Calculated properties

## ordered Mg₀.₅Zn₀.₅BeSe₂ [I4̄]
r2SCANh results
total magnetic moment per atom: 0.00 μ_B/atom

## Y2NiPtO6 [P21/c]
DFT-PBE results
crystal density: 7.52 g/cm3
signed distance to the hull of all other phases (positive above): 73 meV per atom
energy of cohesion: 5.84 eV/atom

## LuTiVB₆ [P6/mmm]
DFT (r2SCAN) results
total magnetic moment per atom: 0.00 μ_B/atom

## BaRu2O6 [P-31m]
hybrid DFT (HSE06) results
calculated smallest direct gap: 2.30 eV
crystal density: 5.42 g/cm3
signed distance to the hull of all other phases (positive above): -47 meV per atom

## TlPdF₃ [Pm3̄m]
hybrid DFT (HSE06) results
volume: 16.3 A^3/atom

## Ca₂MnO₃ [C2/m]
r2SCAN+U results
maximum local moment m_max: 4.33 μ_B
magnetization: 0.00 T
ferromagnetic stabilization energy relative to the lowest competing magnetic order: -5 meV per magnetic atom

## Bi₂WO₆ [Aea2]
DFT-PBE results
heat of formation: -1.70 eV/atom
measured: Bi2WO6 (Pca21): formation enthalpy = -1441 kJ/mol (oxide-melt solution calorimetry)

## LaMnO₄(OH)₂ [F222]
DFT (r2SCAN) results
volume: 12.9 A^3/atom

## LiReO4 [F-43m]
DFT (r2SCAN) results
total magnetic moment per atom: 0.00 μ_B/atom

## RbY₂CuS₆ [C2/m]
r2SCAN+rVV10 results
crystal density: 3.75 g/cm3
signed distance to the hull of all other phases (positive above): 30 meV per atom
energy of cohesion: 4.73 eV/atom

## Gd₂MnO₅ [C2/m]
DFT-PBE results
volume: 13.3 A^3/atom

## Pb₆LaO₇Br [Cmcm]
r2SCAN+rVV10 results
volume: 20.8 A^3/atom
measured: volume = 21.02 Å³/atom (293 K, diffraction)

## Li5BO4 [Pmmn]
hybrid DFT (HSE06) results
calculated smallest direct gap: 7.37 eV

## Gd₂C₆P [P3̄m1]
DFT (r2SCAN) results
maximum local moment m_max: 7.01 μ_B
magnetization: 0.00 T
spin polarization ratio at the Fermi energy (absolute value): 0.0 %
ferromagnetic stabilization energy relative to the lowest competing magnetic order: -24 meV per magnetic atom

## NiRhOF₇ [C2/m]
r2SCAN+U results
volume: 13.4 A^3/atom

## KBa4Sb3O [I4/mcm]
DFT-PBE results
volume: 37.1 A^3/atom

## Cs₂CoPdF₆ [P4/mmm], element: Pd
r2SCAN+U+V results
mean U_LR (r2SCAN): 4.79 eV
metal–ligand ⟨V⟩ (LR, r2SCAN): 1.43 eV

## (H3O)YF4 [Cc]
DFT-PBE results
volume: 10.8 A^3/atom

## AgCuF5 [P-1]
hybrid DFT (HSE06) results
calculated energy gap: 2.05 eV

## Rb2NiMnBr6 [Fm-3m]
r2SCAN+U+rVV10 results
crystal density: 4.47 g/cm3
signed distance to the hull of all other phases (positive above): 35 meV per atom

## Cu₂Mg₂Se₂S [R3m]
PBEsol, at 300 K with vibrations results
mean atomic volume at T = 300 K from the PBEsol functional with lattice vibrations: 17.68 A^3/atom

## Y₂Bi [I4/mmm]
DFT (r2SCAN) results
signed spin polarisation of the current (majority +, minority −): 31 %

## SrVHO₂ [P4/mmm], u: 6.5, double counting: following, kelvin: 600
PBEsol+DMFT at 600 K with U = 6.5 eV results
smaller of the magnetic-ion shares of the valence and conduction band edge states in DMFT, taken as 0 when no gap exists or a wide band sets it: 0.0 %

## Cs₅MnO₄ [P1̄]
DFT (r2SCAN) results
maximum local moment m_max: 2.98 μ_B
magnetization: 0.00 T
ferromagnetic stabilization energy relative to the lowest competing magnetic order: -36.2 meV per magnetic atom

## Mg₃WN₄ [Pmn2₁]
an optimally tuned hybrid with spin-orbit coupling results
calculated energy gap: 5.25 eV

## SbOF [Aem2]
DFT-PBE results
total magnetic moment per atom: 0.00 μ_B/atom

## LaMnNi₄ [P6₃/mmc]
DFT (r2SCAN) results
volume: 14.7 A^3/atom

## RbMnF₆ [P1̄]
DFT (r2SCAN) results
maximum local moment m_max: 1.70 μ_B
magnetization: 0.00 T
ferromagnetic stabilization energy relative to the lowest competing magnetic order: -20 meV per magnetic atom

## Cs₂TeO₄ [Pnma]
hybrid DFT (HSE06) results
calculated smallest direct gap: 4.92 eV

## TaV3C4 [Pm-3m]
DFT (r2SCAN) results
heat of formation: -0.53 eV/atom

## LiFeP [P4/nmm]
DFT (r2SCAN) results
crystal density: 3.70 g/cm3
signed distance to the hull of all other phases (positive above): -35 meV per atom
energy of cohesion: 3.81 eV/atom

## I-AuBr
hybrid DFT (HSE06) results
calculated smallest direct gap: 2.45 eV